DFT results

Crystal & Symmetry & Case & lab value & Method & Remark & Result \\
\hline
orthorhombic HfTi$_2$MoSi$_4$ & Pmm2, orthorhombic & - & - & DFT-r2SCAN & - & mass density 6.442 g/cm^3; average nearest-neighbor distance 2.560 Å; cell parameter a 3.550 Å; unit-cell parameter b 7.449 Å; cell parameter along the c axis 4.703 Å; mean Mo-site bond distance (CN = 10) 2.736 Å \\
MgCdSn2O6 & R3 & +3% uniaxial strain along [0001] & - & DFT-PBE & - & electron effective mass 0.22 m_e \\
rhombohedral MgS$_2$ & R$\bar{3}$m, rhombohedral & started as R-3m & - & PBE+D3(BJ) & - & formation energy from the elements -0.94 eV per atom \\
tetragonal ordered Mg$_{0.5}$Cd$_{0.25}$Zn$_{0.25}$O & P4mm, tetragonal & +0.8% uniaxial strain along [110] & - & MACE-MPA-0 (machine-learned potential) & - & lowest Γ-point phonon frequency excluding acoustic modes (imaginary reported as negative) 81.38 cm^-1 \\
monoclinic GaTaTe$_4$ & P2/m, monoclinic & on the lattice of GaVTe4 & - & r²SCAN+D3(BJ) & - & DOS within ~0.4 eV of E$_F$ 0.405 states/eV per atom \\
trigonal AuCuSnBi & P3m1, trigonal & +2% biaxial strain in the (11-20) plane, other dimensions held & - & DFT-PBE & - & DOS within ~0.2 eV of E$_F$ 0.456 states/eV per atom; Fermi-surface average of v$_F$ 7.842 10⁵ m/s; strain energy 8.738 meV per atom; mean in-plane stress σ$_∥$ (positive = tensile) 2.872 GPa \\
tetragonal Nb$_4$N$_5$ & I4/m, tetragonal & - & volume = 11.28 Å³/atom (diffraction) & DFT-PBE & - & volume 11.3 Å3/atom \\
Zn4VN4 & P-43m & at 10 GPa & - & DFT-PBEsol & - & volume 10.9 Å3/atom \\
Cu & Fm-3m & - & - & DFT (LDA) & - & DOS within ~0.2 eV of E$_F$ 0.304 states/eV per atom; Fermi-surface average of v$_F$ 10.85 10⁵ m/s \\
Ga3PBi2 & Imm2 & - & - & r²SCAN+D3(BJ)-ATM & - & DOS within ~0.2 eV of E$_F$ 0.030 states/eV per atom \\
cubic Si$_5$C$_3$ & P$\bar{4}$3m, cubic & - & - & PET-OMat-S (machine-learned potential) & - & formation energy from the elements 0.14 eV per atom \\
tetragonal Sr$_2$ZrPbO$_6$ & P4mm, tetragonal & - & - & SCAN & - & calculated direct gap E$_g$,dir 1.639 eV \\
Zn2NBr & - & sheet, +2% biaxial strain in its plane & - & HSE06@PBE & doubtful & electron affinity χ 3.64 eV \\
orthorhombic Zn$_3$CTe & Pmmm, orthorhombic & at 4 GPa & - & DFT (LDA) & - & cell parameter a 3.279 Å; unit-cell parameter b 3.786 Å; cell parameter along the c axis 6.333 Å; mass density 7.092 g/cm^3; average nearest-neighbor distance 2.126 Å; shortest Te–X distance (X in the first shell) 2.659 Å \\
HfSSe & - & atomically thin sheet, +1% biaxial strain in its plane & - & HSE06@PBE & - & ionization energy 6.40 eV \\
hexagonal CaCdZn$_{10}$ & P6/mmm, hexagonal & +3.6% uniaxial strain along [11-20] & - & DFT (LDA) & - & DOS within ~0.4 eV of E$_F$ 0.328 states/eV per atom \\
orthorhombic ordered In$_{0.25}$Ga$_{0.75}$P$_{0.5}$As$_{0.5}$ & Amm2, orthorhombic & - & - & DFT (LDA) & - & formation energy from the elements -0.30 eV per atom \\
K4ZnP2 & R-3m & +1.5% shear strain between [0001] and [1-100] & - & SCAN & doubtful & m$_h$* (harmonic average over directions) 2.719 m_e \\
InAlBi2 & P3m1 & - & - & DFT-PBE & - & volume 36.6 Å3/atom \\
tetragonal MnAu$_2$ & I4/mmm, tetragonal & - & ordered moment = 3.04 μB (tetragonal, for Mn, 290 K) & WC & - & DOS within ~0.2 eV of E$_F$ 0.312 states/eV per atom; Fermi-surface average of v$_F$ 8.020 10⁵ m/s; degree of spin polarisation around E$_F$ -0.90 %; largest single-site spin moment (m$_{max}$) 3.828 μ_B \\
monoclinic MnSb$_2$F$_8$ & P2$_1$/c, monoclinic & - & - & PBE+U & - & largest single-site spin moment (m$_{max}$) 4.680 μ_B \\
monoclinic SiO$_2$ & C2/c, monoclinic & -2.25% biaxial strain in the (001) plane & unstrained SiO2 (P42/mnm): optical gap = 8.75 eV (single crystal, 290 K, optical absorption threshold) & DFT-HSE06 & - & calculated direct gap E$_g$,dir 7.446 eV \\
rhombohedral Ru$_2$CoIrSi$_8$ & R3m, rhombohedral & - & - & PET-OMat-S (machine-learned potential) & - & volume 14.8 Å3/atom \\
orthorhombic CaSi$_6$N$_8$ & Imm2, orthorhombic & - & - & DFT-PBEsol & - & mass density 3.021 g/cm^3; average nearest-neighbor distance 1.763 Å; cell parameter a 7.918 Å; unit-cell parameter b 9.249 Å; cell parameter along the c axis 4.814 Å; mean Ca-site bond distance (CN = 2) 2.367 Å \\